Simulation summary

orthorhombic FeMo (Cmmm) was studied in GGA-PBEsol, where its V/N equals 13.2 Å3/atom.
Within GGA-PBEsol, rhombohedral Cu2O (R-3m) is found to have a V/N of 20.2 Å3/atom. Experimentally, Cu2O (Pn-3m) has a volume of 12.96 Å³/atom (diffraction).
Within GGA-PBEsol, monoclinic ordered Ta0.2Nb0.8N (C2/m) is found to have a V/N of 10.5 Å3/atom.
trigonal ordered W0.5Mo0.5N (P3m1) was studied in r²SCAN, where its V/N equals 10.1 Å3/atom.
CaTi2S4 (I41/amd) was studied in PET-OMat-S (machine-learned potential), where its V/N equals 19.9 Å3/atom.
rhombohedral Bi2FeO6Sc (R3) (biaxial ε∥ = -1%, (0001) plane) was studied in GGA-PBE, where its V/N equals 13.4 Å3/atom.
Within PET-OMat-S (machine-learned potential), cubic Sb2Zn3 (Pn-3m) is found to have a V/N of 26.3 Å3/atom.
Within r2SCAN+D3(BJ), monoclinic Mo2S3Te5W2 (Pm) (-1.5% strain applied along the [100] axis) is found to have a V/N of 22.8 Å3/atom.
zinc-blende SiGe (F-43m) (-0.5% biaxial strain in the (001) plane) was studied in GGA-PBE, where its V/N equals 21.9 Å3/atom.
Within GGA-PBEsol, cubic BaO3Ti (Pm-3m) (biaxial ε∥ = -4.5%, (001) plane) is found to have a V/N of 11.9 Å3/atom. When unstrained BaO3Ti (Pm-3m) is measured, the volume is 13.14 Å³/atom (298 K, diffraction).
Within DFT-LDA, tetragonal Ge2S3Sn (P4/mmm) is found to have a V/N of 20.6 Å3/atom.
Within r²SCAN, cubic O6Pb2TiZr (Fm-3m) is found to have a V/N of 13.2 Å3/atom.
Within CHGNet 0.3.0 (machine-learned potential), GeSi3 (P3m1) (-2.4% biaxial strain in the (0001) plane) is found to have a V/N of 20.6 Å3/atom.
hexagonal MgSe (P6_3mc) was studied in GGA-PBE, where its V/N equals 26.9 Å3/atom.
Within SevenNet-0 (machine-learned potential), orthorhombic O5SSn (Pnma) is found to have a V/N of 15.5 Å3/atom.
orthorhombic B2CoNi (Amm2) was studied in GGA-PBEsol, where its V/N equals 7.7 Å3/atom.